| Compound | Space group | Case | observed | Method | Volume per atom [Å³/atom] |
|---|---|---|---|---|---|
| Bi2NiO6 | P321 | - | - | r2SCAN+U | 12.6 |
| LiV4C4 | I4/mmm | - | - | r²SCAN | 9.9 |
| FeNi24Ga4Si3 | Pm-3m | - | - | r²SCAN | 10.8 |
| ReTeSe | F-43m | - | - | r2SCAN+rVV10 | 22.3 |
| TaWSi4 | P4/mmm | - | - | r²SCAN | 13.9 |
| Mo5N8 | Cmcm | - | - | PBEsol | 12.8 |
| ScGaAl2O6 | Pna21 | - | - | r²SCAN | 10.1 |
| Fe2VSi | P42/mmc | - | Fe2VSi (Fm-3m): volume = 11.15 Å³/atom (diffraction) | r²SCAN | 11.8 |
| Rb3BiO3 | P213 | - | - | r²SCAN | 24.2 |
| Ni3GaAlSi4 | Imm2 | - | - | r²SCAN | 13.4 |
| Cs5BiO4 | C2/m | - | - | r2SCAN+rVV10 | 29.6 |
| Cs2Ni15Ir3In16Sb4 | R3m | - | - | r2SCAN+rVV10 | 19.7 |
| Ca3GeO | Pnma | - | volume = 21.12 Å³/atom (diffraction) | r²SCAN | 20.9 |
| CaUO4 | R-3m | - | - | r²SCAN | 12.7 |
| TlSr2TaO6 | P21/c | - | - | r²SCAN | 14.0 |
| Ba2GaTaO6 | Fm-3m | - | - | PBE0 | 13.0 |
| cubic Sc2O3 | Ia-3 | spin-paired calculation | Sc2O3 (Ia-3): volume = 11.89 Å³/atom (296 K, diffraction) | r²SCAN | 11.9 |
| Sr8Zn15PdO24 | Pmm2 | no spin | - | HSE06 | 12.4 |
| CaB6 | Pm-3m | - | volume = 10.17 Å³/atom (diffraction) | r²SCAN | 10.1 |
| V3Ni13Cu2 | Cmmm | - | - | r²SCAN | 10.8 |
| Ti15TeO32 | P1 | - | - | r²SCAN | 10.6 |
| Zr13Te18 | P-31m | - | - | r2SCAN+D3 | 27.2 |
| Mg6Se5S | C2/m | - | - | r²SCAN | 19.9 |
| SrYSc2GaSiS2 | Pmmn | - | - | r²SCAN | 21.5 |
| Nb3C2O2 | P-3m1 | - | - | r²SCAN | 11.8 |
| TcB3O8 | P212121 | - | - | r2SCANh | 13.5 |
| alpha-GeTe | - | - | GeTe (Fm-3m): volume = 27.27 Å³/atom (diffraction) | r2SCAN+D4 | 28.0 |
| β-Au2CuAl | - | - | - | PBEsol | 14.9 |
| (NO2)8(PBrF5)(PF6)7 | Amm2 | - | - | HSE06+D3 | 13.1 |
| MoReSi4 | P4/mmm | - | - | r²SCAN | 13.2 |
| GeTeO4 | P21/m | - | - | r2SCAN+D4 | 14.4 |
| ReTc3O | P-3m1 | - | - | r²SCAN | 13.5 |